Simulation summary

At the PET-OMat-S (machine-learned potential) level, ScLuNAs (space group P2/m, No. 10) ((1,1) superlattice) shows a volume per atom of 17 A^3/atom.
According to r²SCAN, FeLaGe (space group P4/nmm, No. 129) has a crystallographic density D<sub>x</sub> of 7.175 g cm⁻³, a nearest-neighbor distance averaged over all atoms of 2.603 Å, a cell parameter a of 4.194 Å, a lattice constant c of 7.037 Å and an average nearest-neighbor distance around Fe (CN = 4) of 2.409 Å.
According to LDA, CdAuY (space group P4/mmm, No. 123) has a density of states N(E) averaged over approximately E<sub>F</sub> ± 0.4 eV of 0.473 states/eV per atom.
At the HSE06+D3 level, a sheet of Te2As2S (two layers, parallel, Te over As) shows a calculated smallest direct gap of 1.319 eV and a bilayer E<sub>bind</sub> per unit area of 0.246 J m⁻².
According to LDA, ZnMgC (space group F-43m, No. 216) ((1,1) superlattice) has a v<sub>t</sub> (polycrystal) of 4.217 km s⁻¹ and an elastic Debye temperature θ<sub>D</sub> of 615.8 K.
At the PBEsol level, Ag2CsIBrCl (space group Pmmn) (superlattice with 2/2 periodicity) shows an electron band mass of 0.33 mₑ.
According to MACE-MPA-0 (machine-learned potential), vanadium monoboride (VB) (space group Pnma, No. 62) has a ΔE<sub>f</sub> of -0.8 eV per atom. In experiments on VB (Cmcm), the formation enthalpy is -138.49 kJ/mol, or -0.71768 eV/atom (298 K).
According to PBEsol, Ir<sub>3</sub>Nb (space group P6<sub>3</sub>/mmc, No. 194) has a ΔE<sub>f</sub> of -0.6 eV per atom.
At the MS1 level, TiB (space group Pnma) (remark: doubtful: it includes the strain energy of another functional's geometry) shows a ΔE<sub>f</sub> of -0.8 eV per atom. Experimentally, it has a formation enthalpy of -167.2 kJ/mol (SHS calorimetry).
At the HSE06 level, ScYC<sub>3</sub>N<sub>6</sub> (space group P2<sub>1</sub>/m, No. 11) ((2,2) superlattice) shows a calculated energy band gap of 3.3 eV.
At the OFR2 level, UAsS (space group P4/nmm, No. 129) shows a density of states N(E) averaged over approximately E<sub>F</sub> ± 0.4 eV of 1.236 states/eV per atom, a spin polarization ratio near the Fermi energy of 73.41 % and a max. atomic spin moment m<sub>s</sub> of 2.178 Bohr magnetons. As measured, it has an ordered moment of 1.24 μB (for U, by neutron scattering).
According to r²SCAN, Y2SiGe (space group Amm2) (1 + 1 superlattice) has a density of states N(E) averaged over approximately E<sub>F</sub> ± 0.4 eV of 0.473 states/eV per atom.
According to LDA, SnPt<sub>2</sub>Co<sub>2</sub>U (space group P-4m2, No. 115) ((2,2) superlattice) (remark: doubtful) has a density of states N(E) averaged over approximately E<sub>F</sub> ± 0.4 eV of 1.524 states/eV per atom and a max. atomic spin moment m<sub>s</sub> of 1.135 Bohr magnetons.
According to rev-vdW-DF2, TiHfBr<sub>3</sub>Cl<sub>3</sub> (space group P31m, No. 157) ((1,1) superlattice) has a volume per atom of 27 A^3/atom.
According to r²SCAN, GaPtCoMn (space group F-43m, No. 216) has a density of states N(E) averaged over approximately E<sub>F</sub> ± 0.4 eV of 0.262 states/eV per atom, a spin polarization ratio near the Fermi energy of 42.73 % and a max. atomic spin moment m<sub>s</sub> of 3.609 Bohr magnetons.
At the rev-vdW-DF2 level, AgCuC<sub>4</sub>N<sub>6</sub> (space group Amm2, No. 38) ((2,2) superlattice) (remark: doubtful: it relaxed to a cell whose proportions differ from the given one's by over 8%) shows an electron band mass of 0.39 mₑ.